## rock-salt LaS in Fm-3m
PBEsol results
elastic constant C44: 23.94 GPa
ħω_p (directional average): 5.866 eV
ρ × λ (directional average): 10.96 10⁻¹⁶ Ω m²
ν_VRH: 0.291
speed of sound (longitudinal, polycrystalline): 5.062 km/s
transverse acoustic velocity v_T in polycrystalline form: 2.749 km/s

## Nb2TiC3 in P-3m1, No. 164
PET-MAD-S 1.6 (machine-learned potential) results
elastic constant C44: 193.6 GPa
ν_VRH: 0.223
speed of sound (longitudinal, polycrystalline): 8.186 km/s
transverse acoustic velocity v_T in polycrystalline form: 4.888 km/s
elastic Debye temperature θ_D: 725.9 K

## 3R-AlCuO2
PBEsol results
elastic constant C44: 38.43 GPa
ν_VRH: 0.303
speed of sound (longitudinal, polycrystalline): 7.555 km/s
transverse acoustic velocity v_T in polycrystalline form: 4.014 km/s
elastic Debye temperature θ_D: 621.4 K

## D019 GaTi3
PET-OMAD-S (machine-learned potential) results
elastic constant C44: 73.44 GPa
largest normal-mode wavenumber at the simulation cell's Brillouin-zone center: 274.7 1/cm
ν_VRH: 0.304
speed of sound (longitudinal, polycrystalline): 6.043 km/s
transverse acoustic velocity v_T in polycrystalline form: 3.204 km/s
elastic Debye temperature θ_D: 425.6 K
experiment: Debye temperature = 430 K (polycrystal, calorimetric, specific heat)

## AlPtTi2 in I4/mmm, No. 139
EAM (force field) results
remark: doubtful: it relaxed to a cell whose proportions differ from the given one's by over 8%
elastic constant C44: 47.19 GPa
ν_VRH: 0.385
speed of sound (longitudinal, polycrystalline): 4.524 km/s
transverse acoustic velocity v_T in polycrystalline form: 1.958 km/s
elastic Debye temperature θ_D: 258.6 K

## zinc-blende ZnS, at 3 GPa
PBEsol results
elastic constant C44: 48.52 GPa
ν_VRH: 0.337
speed of sound (longitudinal, polycrystalline): 5.630 km/s
transverse acoustic velocity v_T in polycrystalline form: 2.790 km/s
elastic Debye temperature θ_D: 352.5 K
experiment: ZnS (F-43m) at ambient pressure: transverse speed of sound = 2.776 km/s (295 K, Voigt-Reuss-Hill average of measured elastic constants); ZnS (cubic, F-43m) at ambient pressure: C44 = 44.83 GPa (single crystal, 300 K, ultrasonic); ZnS (sphalerite, F-43m) at ambient pressure: Poisson's ratio = 0.29 (CVD material), longitudinal speed of sound = 5.36 km/s; ZnS (zincblende, F-43m) at ambient pressure: Debye temperature = 315 K

## TiNbCN in P4/mmm
MACE-MPA-0 (machine-learned potential) results
elastic constant C44: 138.4 GPa
ν_VRH: 0.268
speed of sound (longitudinal, polycrystalline): 8.906 km/s
transverse acoustic velocity v_T in polycrystalline form: 5.017 km/s
elastic Debye temperature θ_D: 760.1 K
experiment: TiNbCN (alloy, Fm-3m): Poisson's ratio = 0.22 (sound velocity)

## CuAgGe2 in P-3m1, No. 164
PET-OMat-S (machine-learned potential) results
elastic constant C44: 17.91 GPa
ν_VRH: 0.370
speed of sound (longitudinal, polycrystalline): 3.544 km/s
transverse acoustic velocity v_T in polycrystalline form: 1.607 km/s
elastic Debye temperature θ_D: 205.2 K

## delafossite GaCuO2 in R-3m, No. 166, at 5 GPa
PET-OMAD-S (machine-learned potential) results
elastic constant C44: 20.54 GPa
ν_VRH: 0.363
speed of sound (longitudinal, polycrystalline): 6.322 km/s
transverse acoustic velocity v_T in polycrystalline form: 2.933 km/s
elastic Debye temperature θ_D: 448.0 K

## ordered Cd0.5Mg0.5Te in R3m, No. 160
PET-OMAD-S (machine-learned potential) results
elastic constant C44: 9.10 GPa
ν_VRH: 0.369
speed of sound (longitudinal, polycrystalline): 3.308 km/s
transverse acoustic velocity v_T in polycrystalline form: 1.506 km/s
elastic Debye temperature θ_D: 156.4 K

## PtRhCu2 in P4mm, No. 99
PET-MAD-S 1.6 (machine-learned potential) results
elastic constant C44: 111.8 GPa
ν_VRH: 0.305
speed of sound (longitudinal, polycrystalline): 4.742 km/s
transverse acoustic velocity v_T in polycrystalline form: 2.513 km/s
elastic Debye temperature θ_D: 354.5 K

## Ni2LuB2C in I4/mmm, No. 139
PET-OMAD-S (machine-learned potential) results
elastic constant C44: 56.58 GPa
ν_VRH: 0.328
speed of sound (longitudinal, polycrystalline): 5.764 km/s
transverse acoustic velocity v_T in polycrystalline form: 2.915 km/s
elastic Debye temperature θ_D: 447.6 K
experiment: C44 = 59.7 GPa (77 K, ultrasonic phase method), Debye temperature = 360 K (calorimetric, specific heat)

## TaWC in R3m, No. 160
SevenNet-l3i5 (machine-learned potential) results
elastic constant C44: 51.79 GPa
ν_VRH: 0.376
speed of sound (longitudinal, polycrystalline): 4.341 km/s
transverse acoustic velocity v_T in polycrystalline form: 1.938 km/s
elastic Debye temperature θ_D: 273.2 K

## RuTiWTa in F-43m, No. 216, on the lattice of TaWMoRu
PBEsol results
elastic constant C44: 70.35 GPa
ħω_p (directional average): 5.352 eV
ρ × λ (directional average): 11.74 10⁻¹⁶ Ω m²
ν_VRH: 0.346
speed of sound (longitudinal, polycrystalline): 5.008 km/s
transverse acoustic velocity v_T in polycrystalline form: 2.429 km/s

## chalcopyrite SnCdAs2 in I-42d, No. 122
PBEsol results
elastic constant C44: 31.67 GPa
ν_VRH: 0.310
speed of sound (longitudinal, polycrystalline): 3.916 km/s
transverse acoustic velocity v_T in polycrystalline form: 2.057 km/s
elastic Debye temperature θ_D: 225.4 K
experiment: transverse speed of sound = 2.06 km/s, Debye temperature = 234 K (from lattice thermal conductivity and specific heat near 4 K)

## Cu in Fm-3m, at 1.5 GPa
PBEsol results
elastic constant C44: 95.06 GPa
ν_VRH: 0.343
speed of sound (longitudinal, polycrystalline): 5.193 km/s
transverse acoustic velocity v_T in polycrystalline form: 2.541 km/s
elastic Debye temperature θ_D: 379.2 K
experiment: Cu (Fm-3m) at ambient pressure: longitudinal speed of sound = 5.01 km/s (approximate), transverse speed of sound = 2.26 km/s (polycrystal, 293 K); Cu (cubic, Fm-3m) at ambient pressure: C44 = 75 GPa (single crystal, 298 K); Cu (fcc, Fm-3m) at ambient pressure: Poisson's ratio = 0.34 (293 K), Debye temperature = 343 K

## TiBaF6 in R-3m, No. 166
PET-OMAD-S (machine-learned potential) results
elastic constant C44: 16.78 GPa
ν_VRH: 0.305
speed of sound (longitudinal, polycrystalline): 4.420 km/s
transverse acoustic velocity v_T in polycrystalline form: 2.339 km/s
elastic Debye temperature θ_D: 321.6 K

## CdZn2Se2Te in P3m1
PET-OMAD-S (machine-learned potential) results
elastic constant C44: 17.51 GPa
ν_VRH: 0.328
speed of sound (longitudinal, polycrystalline): 3.779 km/s
transverse acoustic velocity v_T in polycrystalline form: 1.913 km/s
elastic Debye temperature θ_D: 215.2 K

## AuCu3-type Pd3Sc
PBEsol results
elastic constant C44: 96.68 GPa
ν_VRH: 0.315
speed of sound (longitudinal, polycrystalline): 5.174 km/s
transverse acoustic velocity v_T in polycrystalline form: 2.690 km/s
elastic Debye temperature θ_D: 360.8 K

## Mo2Ta in I4/mmm, No. 139
EAM (force field) results
elastic constant C44: 103.5 GPa
ν_VRH: 0.316
speed of sound (longitudinal, polycrystalline): 5.417 km/s
transverse acoustic velocity v_T in polycrystalline form: 2.812 km/s
elastic Debye temperature θ_D: 369.5 K

## rock-salt TiC
PBEsol results
elastic constant C44: 175.2 GPa
ν_VRH: 0.212
speed of sound (longitudinal, polycrystalline): 10.21 km/s
transverse acoustic velocity v_T in polycrystalline form: 6.168 km/s
elastic Debye temperature θ_D: 945.7 K
experiment: C44 = 180.9 GPa (single crystal, 298 K), Poisson's ratio = 0.191 (NaCl type, 293 K), longitudinal speed of sound = 10.09 km/s (ceramic, 96% dense, pulse-echo ultrasonic), transverse speed of sound = 6.1 km/s (ceramic, 96% dense, pulse-echo ultrasonic), Debye temperature = 929 K (300 K)

## L12 Al3Sc in Pm-3m, No. 221, at 15 GPa
PBEsol results
elastic constant C44: 116.8 GPa
ν_VRH: 0.209
speed of sound (longitudinal, polycrystalline): 9.101 km/s
transverse acoustic velocity v_T in polycrystalline form: 5.518 km/s
elastic Debye temperature θ_D: 738.1 K
experiment: Al3Sc (Pm-3m) at ambient pressure: Poisson's ratio = 0.201

## CuMgO2 in R3m, No. 160
MACE-MPA-0 (machine-learned potential) results
elastic constant C44: 25.66 GPa
ν_VRH: 0.380
speed of sound (longitudinal, polycrystalline): 6.209 km/s
transverse acoustic velocity v_T in polycrystalline form: 2.731 km/s
elastic Debye temperature θ_D: 401.2 K

## RuMoNb2 in P4/mmm, No. 123
PET-MAD-S 1.6 (machine-learned potential) results
elastic constant C44: 60.74 GPa
ν_VRH: 0.303
speed of sound (longitudinal, polycrystalline): 5.417 km/s
transverse acoustic velocity v_T in polycrystalline form: 2.881 km/s
elastic Debye temperature θ_D: 377.7 K

## VHf2N3 in P-3m1, No. 164
PET-OMAD-S (machine-learned potential) results
elastic constant C44: 189.6 GPa
ν_VRH: 0.284
speed of sound (longitudinal, polycrystalline): 5.995 km/s
transverse acoustic velocity v_T in polycrystalline form: 3.291 km/s
elastic Debye temperature θ_D: 500.0 K

## rutile GeO2, at 4 GPa
PET-OMAD-S (machine-learned potential) results
elastic constant C44: 152.2 GPa
ν_VRH: 0.287
speed of sound (longitudinal, polycrystalline): 8.088 km/s
transverse acoustic velocity v_T in polycrystalline form: 4.420 km/s
elastic Debye temperature θ_D: 699.0 K
experiment: GeO2 (P42/mnm) at ambient pressure: C44 = 161.5 GPa (single crystal, ultrasonics); GeO2 (rutile, P42/mnm) at ambient pressure: longitudinal speed of sound = 8.56 km/s (293 K, Hill average of single-crystal elastic constants, ultrasonic pulse), transverse speed of sound = 4.902 km/s (293 K, Hill average of single-crystal elastic constants, ultrasonic pulse), Debye temperature = 773.3 K (293 K, from elastic constants, Hill average of single-crystal elastic constants, ultrasonic pulse); GeO2 (tetragonal, P42/mnm) at ambient pressure: Poisson's ratio = 0.26 (isotropic average)

## chalcopyrite AlAgS2
PET-OMAD-S (machine-learned potential) results
elastic constant C44: 20.34 GPa
ν_VRH: 0.380
speed of sound (longitudinal, polycrystalline): 4.905 km/s
transverse acoustic velocity v_T in polycrystalline form: 2.155 km/s
elastic Debye temperature θ_D: 263.8 K

## rock-salt ZrB
PBEsol results
elastic constant C44: 55.39 GPa
ν_VRH: 0.282
speed of sound (longitudinal, polycrystalline): 6.963 km/s
transverse acoustic velocity v_T in polycrystalline form: 3.838 km/s
elastic Debye temperature θ_D: 523.5 K

## AuAg2In in P-6m2
PBEsol results
elastic constant C44: 32.56 GPa
ħω_p (directional average): 7.112 eV
ab-plane unscreened plasma frequency: 7.111 eV
unscreened plasma frequency along c: 7.113 eV
ρ × λ (directional average): 11.28 10⁻¹⁶ Ω m²
(ρλ)_ab: 10.77 10⁻¹⁶ Ω m²

## PdRuSi2 in P4/mmm, No. 123
PET-OMat-S (machine-learned potential) results
elastic constant C44: 24.80 GPa
ν_VRH: 0.401
speed of sound (longitudinal, polycrystalline): 5.417 km/s
transverse acoustic velocity v_T in polycrystalline form: 2.198 km/s
elastic Debye temperature θ_D: 311.3 K

## AlScYN3 in P3m1, No. 156, -3% biaxial strain in the (0001) plane
PBEsol results
elastic constant C44: 138.4 GPa
E(ε) − E(0): 31.30 meV per atom
average in-plane stress (tensile positive): -15.34 GPa
ν_VRH: 0.249
speed of sound (longitudinal, polycrystalline): 9.158 km/s
transverse acoustic velocity v_T in polycrystalline form: 5.294 km/s

## PtHfSi in F-43m, No. 216
PBEsol results
elastic constant C44: 86.63 GPa
ν_VRH: 0.322
speed of sound (longitudinal, polycrystalline): 4.738 km/s
transverse acoustic velocity v_T in polycrystalline form: 2.426 km/s
elastic Debye temperature θ_D: 306.8 K